DFT results

Task: estimate the DFT-HSE06 result for CaLi2 intermetallic in Fd-3m, cubic (constrained to the CaAl2 lattice).
Answer: calculated E_gap 0.0 eV

Task: estimate the N12-SX result for TiSiC2 in P-4m2, tetragonal (+2.4% [100] uniaxial strain).
Answer: calculated E_gap 1.7 eV

Q: What does DFT-HSE06 give for BeCd3ZnTe5 (beryllium cadmium zinc telluride) in R3m, rhombohedral?
A: The calculated E_gap is 1.8 eV.

Q: What does DFT-HSE06 give for LaLu3N2Se2F2 in Cm, monoclinic (+1% biaxial (010) strain at constant perpendicular cell length)?
A: The calculated E_gap is 2.4 eV.

Task: estimate the PBE0 result for HgGaAlTe3Se in P1, triclinic.
Answer: calculated E_gap 2.2 eV

Task: estimate the DFT-HSE06 result for silicon carbide (SiC) in P-6m2, hexagonal.
Answer: calculated E_gap 2.6 eV
In the lab, SiC (α (wurtzite), P63mc) shows a band gap of 3.3 eV (indirect).

Q: What does HISS+SOC give for Sc4As3S in Cmmm, orthorhombic?
A: The calculated E_gap is 0.0 eV.

Task: estimate the GW (G0W0 from HSE06) result for Li2TiTeO6 in R3, rhombohedral.
Answer: calculated E_gap 5.6 eV
As measured, Li2TiTeO6 (Pnn2) has a band gap of 3.67 eV.

Task: estimate the DFT (LDA) result for Ca2SSe in P4/mmm.
Answer: calculated E_gap 1.9 eV

Task: estimate the DFT-PBEsol result for Ru2W3CN4 in P3m1, trigonal (constrained to the Ti2W3CN4 lattice).
Answer: calculated E_gap 0.0 eV

Task: estimate the optB88-vdW result for ordered NbAs0.25P0.75 in C2, monoclinic (-1.5% isotropic strain within the (001) plane).
Answer: calculated E_gap 0.0 eV

Q: What does DFT-HSE06 give for NbMo2Ru9 in P-3m1?
A: The calculated E_gap is 0.0 eV.

Task: estimate the DFT-r2SCAN result for IrCoGeSi in Pmn2_1, orthorhombic.
Answer: calculated E_gap 0.0 eV

Q: What does TM give for MnRuP4 (manganese ruthenium phosphide) in P2/m, monoclinic?
A: The calculated E_gap is 0.0 eV.

Task: estimate the M08-HX result for BeCd3S4 (beryllium cadmium sulfide) in P-43m, cubic (+1% isotropic strain within the (001) plane).
Answer: calculated E_gap 4.8 eV

Task: estimate the GLLB-SC result for barium zincate (BaZnO2) in Cmcm, orthorhombic (-1% isotropic strain within the (001) plane).
Answer: calculated E_gap 4.5 eV